DFT results

Re2GaC (P63/mmc) / HSE06 / mean density of states in a window of roughly ±0.2 eV centred on E_F 0.523 states/eV per atom
Co3Ni (Pmmn) / HSE06 / mean density of states in a window of roughly ±0.2 eV centred on E_F 0.371 states/eV per atom / DOS spin polarization near E_F -49.09 % / largest local spin magnetic moment μ_spin 2.061 μB
L21 Co2FeSi / BEEF-vdW / magnetic moment per atom 1.38 μ_B/atom; vs observed: saturation moment per atom 1.5 μB (L2_1, ordered bulk samples)
Hf3Ti5Zn2 (Amm2) / PBEsol / mean density of states in a window of roughly ±0.2 eV centred on E_F 1.187 states/eV per atom
anatase (titania) / HSE06 / theoretical E_gap 3.70 eV; vs observed: band gap 3.2 eV (anatase)
BaMgAg2V2O8 (P-3) / PET-OMat-S (machine-learned potential) / elastic stiffness c44 24.66 GPa / Hill-averaged Poisson ratio 0.344 / longitudinal sound speed in the polycrystalline material 4.786 km s⁻¹ / transverse wave speed c_T in a polycrystalline solid 2.331 km s⁻¹ / Debye temperature from elastic constants 321.6 K
Al3PO7 (R3m) / PBEsol / ΔE_f -2.90 eV per atom
Rb2KHg3Bi2 (R-3m) / SOGGA / theoretical E_gap 0.00 eV
Pb3Si13 (R3m), at 6 GPa / r2SCAN / mean atomic volume 21.7 Å^3/atom
InGaMgO4 (R3m) / LDA / mean atomic volume 11.5 Å^3/atom
Fe4PtNi3 (C2/m) / SevenNet-0 (machine-learned potential) / ΔE_f -0.07 eV per atom
ordered Hf0.25Zr0.75S0.25Te1.75 (P3m1), under an applied pressure of 1.5 GPa / LDA / mean density of states in a window of roughly ±0.4 eV centred on E_F 0.342 states/eV per atom
FePTe (P21/c) / WC (remark: doubtful) / reciprocal of the direction-averaged inverse hole effective mass 1.864 m_0
Ca3MgZn2N2P2 (Pm) / HSE06 / theoretical E_gap 1.58 eV
LaYNi4Ga2 (P-6m2) / PBEsol / mean density of states in a window of roughly ±0.2 eV centred on E_F 0.622 states/eV per atom / shear modulus (VRH average) 37.98 GPa / E_VRH 100.5 GPa / elastic stiffness c11 191.1 GPa / elastic stiffness c12 88.00 GPa / elastic stiffness c13 57.69 GPa
Sr2ZrPbO6 (C2/m) / HSE06 (remark: doubtful) / reciprocal of the direction-averaged inverse hole effective mass 0.701 m_0
MnGa2SbO8 (Cmmm) / r2SCAN+rVV10 / mean density of states in a window of roughly ±0.4 eV centred on E_F 0.267 states/eV per atom / DOS spin polarization near E_F 73.48 % / largest local spin magnetic moment μ_spin 2.651 μB
Ru2CoSi (F-43m), cell parameters taken from Fe2CoSi / optB88-vdW / magnetic moment per atom 0.40 μ_B/atom
Nb2VCr (P4/mmm) / MACE-MPA-0 (machine-learned potential) (remark: without LO-TO splitting) / highest-frequency Γ mode without LO–TO splitting 241 1/cm
TlRbLa2O4 (P-6m2), cell parameters taken from CsRbLa2O4 / GW (G0W0 from r2SCAN) / theoretical minimum direct band gap 2.999 eV
Ga4Al4As6BiSb (Pm) / PBEsol / ΔE_f -0.23 eV per atom
FePdNi6 (P-6m2) / EAM (force field) / mean atomic volume 11.6 Å^3/atom
NbSeS (P-3m1), P-3m1 ordering, 38% unlike pairs / GFN1-xTB (tight binding) / mean density of states in a window of roughly ±0.4 eV centred on E_F 0.989 states/eV per atom / E_rel (reference: P-3m1 ordering, 25% unlike pairs) -24.01 meV/atom
Sn4Ge4SeSTe6 (P-1) / HSE06 / theoretical E_gap 0.43 eV